DFT results

When cubic Ca1 Rh4 Y1 [F-43m] is calculated with TM, the volume is 17.5 A^3/atom.

We ran r2SCAN on rhombohedral Al1 Pd1 Sr2 [R3m] and found that its e-ph resistivity at room temperature (I ∥ ab) is 24.11 μΩ cm, its e-ph resistivity at room temperature (I ∥ c) is 39.60 μΩ cm, its electron-phonon coupling constant λ is 0.366 and its mean free path of electrons at room temperature is 6.557 nm.

When L12-ordered Fe₃Pt is calculated with MACE-MPA-0 (machine-learned potential), the volume is 13.1 A^3/atom. Experimentally, Fe3Pt (Pm-3m) has a volume of 14.49 Å³/atom (diffraction).

We ran HSE06 on monoclinic CaGe₂O₅ (uniaxial strain ∥ [010]: -3%) and found that its calculated bandgap energy is 4.79 eV.

We ran r2SCAN on trigonal Li₂TiF₆ (lithium hexafluorotitanate) [P-31m] and found that its lowest zone-centre optic mode frequency (negative when imaginary) is 182.0 cm⁻¹, its mean clamped-ion dielectric constant is 2.461, its long-wavelength refractive index n∞ averaged over polarisation directions is 1.569 and its optical anisotropy Δn (ne − no) is 0.014.

We ran r2SCAN+D3(BJ) on orthorhombic NaGaH₄ (sodium gallium hydride) [Cmcm] and found that its volume is 12.5 A^3/atom. As measured, it has a volume of 13.32 Å³/atom (diffraction).

We ran PBEsol on cubic Al1 Hg1 Ir1 Ti1 [F-43m] and found that its density of states N(E) averaged over approximately EF ± 0.2 eV is 0.536 states/eV per atom, its mean carrier speed at the Fermi energy is 2.575 10⁵ m/s, its second-order elastic constant C11 is 162.8 GPa, its second-order elastic constant C12 is 179.4 GPa and its second-order elastic constant C44 is 46.11 GPa.

When trigonal Al2 Mn3 Sn1 [P-3m1] is calculated with r2SCAN, the volume is 15.2 A^3/atom.

We ran PBEsol on CuInSnTe4 [I-4] (remark: without LO-TO splitting) and found that its highest phonon wavenumber at q = 0 (without LO–TO splitting) is 178 cm⁻¹.

When monoclinic Br1 I2 Sc1 [Cm] is calculated with rVV10 (remark: doubtful), the effective mass of electrons is 3.11 m_e.

We ran HISS+SOC on Ag3Mg2BiO6 [C2/m] and found that its volume is 13.4 A^3/atom.

When cubic ordered GaP₀.₇₅Sb₀.₂₅ [P-43m] is calculated with PBEsol on HSE06 bands with spin–orbit coupling, the one-third of the trace of the electron mobility tensor at room temperature is 1779 cm² V⁻¹ s⁻¹ and the hole mobility μh at room temperature (averaged over directions) is 435.5 cm² V⁻¹ s⁻¹.

When B19 MoPt ((010) in-plane biaxial strain of -2.4%, no out-of-plane cell relaxation) is calculated with r2SCAN+SOC, the calculated bandgap energy is 0.00 eV.

When trigonal Ca1 Sn2 Te3 [P-3m1] is calculated with PBEsol, the effective mass of electrons is 0.15 m_e.

We ran BEEF-vdW on monoclinic Ca2 H1 N2 [C2/c] and found that its enthalpy of formation is -0.60 eV per atom.

We ran RPA@r2SCAN on cubic Cd1 In1 Ni1 Rh1 [F-43m] and found that its enthalpy of formation is -0.22 eV per atom.

When tetragonal C2 Mo1 N2 Ti3 [P4mm] is calculated with PET-OMAD-S (machine-learned potential), the bulk modulus K is 267 GPa.

When KAgF2 [P63/mmc] (+3% biaxial strain in the (11-20) plane) is calculated with r2SCAN+D3(BJ) (remark: without LO-TO splitting), the highest phonon wavenumber at q = 0 (without LO–TO splitting) is 351 cm⁻¹.

We ran vdW-DF3-opt2 on Sr2SCl2 [R-3m] and found that its bulk modulus K is 23 GPa.

We ran HSE06+D3(BJ) on tetragonal Bi2 Br1 I1 O2 [P4mm] and found that its calculated bandgap energy is 2.34 eV. In the lab, Bi2 Br1 I1 O2 (alloy, P4/nmm) shows a band gap of 1.81 eV (diffuse-reflectance absorption edge).

When Nb3Fe [Fm-3m] (on the lattice of Nb3Ru) is calculated with HISS, the net magnetic moment μ is 0.40 Bohr magnetons per atom.

We ran SevenNet-0 (machine-learned potential) on tetragonal Au2 B1 Ni1 Sc1 [P4/mmm] and found that its second-order elastic constant C11 is 263.9 GPa, its second-order elastic constant C12 is 94.31 GPa, its second-order elastic constant C13 is 112.9 GPa, its second-order elastic constant C33 is 317.2 GPa and its second-order elastic constant C44 is -10.44 GPa.

We ran r2SCAN on tetragonal ordered MgSe₀.₅Te₀.₅ [P4/mmm] and found that its volume is 23.5 A^3/atom.

When rhombohedral O6 Sb2 Sn1 Sr1 [R3] is calculated with PBEsol (remark: doubtful), the optical anisotropy Δn (ne − no) is -0.073.